Computed values

Compound & Space group & Case & Functional & Result & experiment \\
\hline
OsOBr & Pmmn & - & r2SCAN+D3 & mean atomic volume 17.9 A^3/atom & - \\
tetragonal Ba$_2$Sr$_3$O$_5$ & I4/mmm & - & r2SCAN+rVV10 & net magnetization 0.00 μB/atom & - \\
Cs2SrMgBi2 & Ibam & - & r2SCAN+rVV10 & ΔE$_f$ -0.76 eV atom⁻¹ & - \\
trigonal Li$_2$SrCaBi$_2$ & P$\bar{3}$m1 & - & r2SCAN & net magnetization 0.00 μB/atom & - \\
orthorhombic Li$_2$SiO$_3$ & Cmc2$_1$ & start: r²SCAN & GW (G₀W₀@r2SCAN) & calculated band-gap energy 8.99 eV & - \\
cubic RbLaIrO$_6$ & F$\bar{4}$3m & - & PBE & mean atomic volume 17.4 A^3/atom & - \\
tetragonal Li$_2$WO$_4$ & I$\bar{4}$ & ISPIN = 1 & PBE & mean atomic volume 14.1 A^3/atom & Li2WO4 (C2/c): volume = 10.36 Å³/atom (diffraction) \\
monoclinic BaSrBe$_4$P$_4$ & C2/m & - & r2SCAN & mean atomic volume 17.5 A^3/atom & - \\
tetragonal Li$_4$GeS$_4$ & P4$_2$/nmc & - & r2SCAN & theoretical density 2.13 g cm⁻³; energy above the convex hull of competing phases -22 meV/atom; cohesive energy per atom 3.66 eV atom⁻¹ & Li4GeS4 (orthorhombic, Pnma): density = 2.255 g/cm³ (X-ray density) \\
trigonal Cs$_2$MgGe$_4$ & P3m1 & - & r2SCAN & theoretical density 3.33 g cm⁻³; cohesive energy per atom 2.78 eV atom⁻¹ & - \\
monoclinic NH$_4$PCl$_4$ & P2$_1$ & - & r2SCAN+D4 & ΔE$_f$ -0.73 eV atom⁻¹ & - \\
monoclinic SrPb$_3$Mn$_4$O$_4$(BO$_3$)$_4$ & Pm & - & r2SCAN+U & net magnetization 0.57 μB/atom & - \\